DFT results

formula & space group & case & expt. & method & result \\
\hline
ilmenite-type MnGeO3 & R-3 & -1.2% uniaxial strain along [0001] & unstrained MnGeO3 (Pbca): volume 12.20 Å³/atom (diffraction) & SevenNet-l3i5 (machine-learned potential) & volume 10.8 Å³/atom \\
Gd$_{2}$Rh$_{5}$B$_{4}$ & Fmmm, no. 69 & - & - & PBE+U & formation energy -0.70 eV/atom \\